When WHf<sub>3</sub>O<sub>8</sub> (space group Cmmm) is calculated with PET-OMat-S (machine-learned potential) (remark: without LO-TO splitting), the maximum zone-center phonon frequency (no LO-TO splitting) is 773 1/cm.

We ran PET-OMAD-S+D3(BJ) (machine-learned potential) on a 2D form of ordered Ge<sub>0.5</sub>Sn<sub>0.5</sub>I<sub>2</sub> (strained +0.75% along both in-plane axes) and found that its strain energy is 0.465 meV per atom and its average in-plane stress (tensile positive) is 0.187 N/m.

When AsAl<sub>2</sub>BN<sub>4</sub> (space group Pm) is calculated with PBEsol, the m<sub>e</sub>* is 1.10 m_e.

When PtPdSi (space group Amm2) (+0.8% biaxial strain in the (001) plane) is calculated with PBEsol, the DOS within ~0.2 eV of E<sub>F</sub> is 0.219 states/eV per atom, the strain energy is 1.026 meV per atom and the average in-plane stress (σ<sub>xx</sub> + σ<sub>yy</sub>)/2 (tensile > 0) is 1.493 GPa.

We ran r²SCAN on MgZrBi<sub>2</sub> (space group R-3m) (+1% axial strain along [0001] at fixed cross-section) and found that its DOS within ~0.2 eV of E<sub>F</sub> is 0.350 states/eV per atom and its mean Fermi velocity ⟨v<sub>F</sub>⟩ is 5.195 10⁵ m/s.

When Ti4MoN5 (space group P-6m2) is calculated with PET-OMat-S (machine-learned potential), the bulk modulus K is 274 GPa.

We ran LDA on Na<sub>2</sub>SeO (space group P6<sub>3</sub>mc) and found that its density is 3.355 g/cm³, its average nearest-neighbor distance ⟨d<sub>NN</sub>⟩ is 2.246 Å, its lattice parameter a is 4.159 Å, its cell length c is 9.315 Å and its avg. 1NN shell distance (Na site) is 2.763 Å.

We ran HSE06 on InB<sub>3</sub>O<sub>6</sub> (space group C2) and found that its computed minimum direct band gap is 5.246 eV.

Experiment gives AlN (F-43m) a highest zone-centre phonon of 646 cm⁻¹ (film, infrared spectroscopic ellipsometry). When layered hexagonal aluminum nitride (ε<sub>biax</sub> = -1.5% in the (10-10) plane) is calculated with PBE (remark: without LO-TO splitting), the maximum zone-center phonon frequency (no LO-TO splitting) is 684 1/cm.

When TiTaRu2 (space group Fm-3m) (at 3 GPa) is calculated with SevenNet-0 (machine-learned potential), the cell volume per atom is 15 Å^3/atom.

When Li2MnO2F (space group Cc) is calculated with PBEsol, the shortest O–neighbor distance in the first coordination shell is 1.892 Å and the maximum distance from O to its first-shell neighbors is 2.261 Å.

We ran PBEsol on Li<sub>2</sub>H<sub>2</sub>OTe (space group Pm) and found that its cell volume per atom is 13 Å^3/atom.